compound & symmetry & case & theory & result & measured \\
\hline
Sc$_3$ZrRh$_4$AsTe$_3$ & P$\bar{4}$3m, No. 215 & - & DFT-r2SCAN & net moment 0.00 μB/atom & - \\
CuAl2-type Ta2Ni & I4/mcm & (301) surface, no spin & DFT-r2SCAN & work function 4.03 eV & - \\
ScCuAl$_4$ & P4/mmm, No. 123 & - & DFT-r2SCAN & energy of formation -0.37 eV/atom & - \\
rhombohedral germanium selenide & - & - & r2SCAN+rVV10 & volume 22.9 Å³/atom & GeSe (Pnma): volume 22.91 Å³/atom (diffraction) \\